Simulation summary

compound, symmetry, system, method, remark, result, observed
C2H6Zn, P2_1/c, P = 2 GPa, PET-OMat-S+D3(BJ) (machine-learned potential), -, volume 8 Å³ per atom, -
Mg5Se4Te, I4/mmm, -, r2SCAN, -, volume 22 Å³ per atom, -
tin monosulfide, P6_3mc, P = 1.5 GPa, PET-MAD-S 1.6 (machine-learned potential), -, volume 29 Å³ per atom, SnS (Pnma) at ambient pressure: volume = 24.31 Å³/atom (diffraction)
TiPdS2, P-6m2, -, r2SCAN, -, formation energy -1.0 eV per atom, -
GaAl3P3As, Pm, -, PBEsol, -, volume 21 Å³ per atom, -
GaNi2Ti, P4/mmm, -0.8% (001) biaxial strain, r2SCAN, -, lattice constant a 2.998 Å; lattice constant c 5.628 Å; density 7.716 g/cm³; mean distance to the nearest neighbour 2.537 Å; shortest distance from Ni to its first shell of neighbours 2.531 Å; longest distance from Ni to its first shell of neighbours 2.998 Å, -
Ti4GaC2O, P-6m2, -, r²SCAN+rVV10, -, volume 12 Å³ per atom, -
FeMnPtTi, F-43m, +0.75% (001) biaxial strain, PBEsol, -, "orbital moment of the most magnetic element 0.026 μB; energy relative to the unstrained cell 0.613 meV/atom; mean in-plane stress, positive in tension 1.167 GPa", -
CaO8Sb2Sn, C2/m, constrained to the CaSnAs2O8 lattice, HSE06, -, calculated smallest direct gap 3.116 eV, -
Ge3S3Sn2Te2, Cm, -, PET-OMAD-S (machine-learned potential), -, bulk modulus 38 GPa, -
Fe2OSc4, I4/mmm, -, PBEsol, -, volume 16 Å³ per atom, -
As2Ba3N, P-62m, -, PBEsol+D3, doubtful: the gap is so narrow that the bands may be crossed or inverted, calculated band gap 0.1 eV, -